Compound & Space group & Case & lab value & Theory & Remark & Result \\
\hline
Li$_2$VNbO$_6$ & No. 148 & - & - & DFT-PBEsol & without LO-TO splitting & highest Γ-point phonon frequency 865 cm^-1 \\
Ti$_3$Sn$_3$N$_8$ & No. 174 & - & - & PET-OMAD-S (machine-learned potential) & without LO-TO splitting & highest Γ-point phonon frequency 820 cm^-1 \\
LaTaO$_4$ & No. 115 & at 4.5 GPa & - & DFT-PBE & - & direction-averaged hole mass m$_h$ (harmonic mean) 2.551 m_0 \\
Sb$_2$MnO$_5$ & No. 36 & - & - & DFT-r2SCAN & - & magnetization M 0.00 μB per atom \\
CdMnSe$_2$ & No. 6 & - & - & LDA (VWN) & doubtful & direction-averaged hole mass m$_h$ (harmonic mean) 0.662 m_0 \\
MgPbAl$_4$O$_8$ & No. 216 & - & - & DFT-PBEsol & without LO-TO splitting & highest Γ-point phonon frequency 802 cm^-1 \\
ScGe$_2$GaSe$_5$ & No. 156 & - & - & rVV10 & - & a 3.938 Å; c-axis lattice parameter 15.89 Å; crystal density 5.095 g/cm^3; average nearest-neighbor distance 2.706 Å \\
MgAl$_2$CGe & No. 156 & at 3 GPa & - & DFT-PBEsol & - & atomic volume 14.9 Å³/atom \\
Ta$_3$W$_5$ & No. 47 & - & - & DFT-r2SCAN & - & DOS near E$_F$ (about ±0.2 eV) 0.516 states/eV per atom \\
Zr3Ge3N8 & C2 & +1% biaxial strain in the (100) plane, other dimensions held & - & DFT-r2SCAN & - & average nearest-neighbor distance 1.897 Å; shortest Zr nearest-neighbour distance 2.023 Å; longest Zr–X distance (X = first-shell neighbor) 2.190 Å \\
PdNi$_7$Si$_8$ & No. 6 & -1% biaxial strain in the (010) plane & - & DFT-PBE & - & longest Si–X distance (X = first-shell neighbor) 2.797 Å; relative change in the (010) interplanar spacing 1.447 % \\
Ge2SeTe & Cm & +0.75% uniaxial strain along [010] & - & SevenNet-0 (machine-learned potential) & - & atomic volume 26.8 Å³/atom \\
LaIr$_3$GeSi & No. 187 & - & - & DFT-PBEsol & - & DOS near E$_F$ (about ±0.4 eV) 0.289 states/eV per atom \\
ordered Ta$_{0.75}$Nb$_{0.25}$Al$_2$ & No. 156 & - & - & LAK & - & DOS near E$_F$ (about ±0.4 eV) 0.527 states/eV per atom \\
Bi2S3 & R-3m & - & Bi2S3 (Pnma): bulk modulus = 36.6 GPa & PET-OMat-S+D3(BJ) (machine-learned potential) & - & compression modulus 36 GPa \\
Li$_2$CaSiO$_4$ & No. 152 & -1.2% uniaxial strain along [0001] & unstrained Li2CaSiO4 (I-42m): volume = 10.33 Å³/atom (diffraction) & PET-OMat-S (machine-learned potential) & - & atomic volume 10.9 Å³/atom \\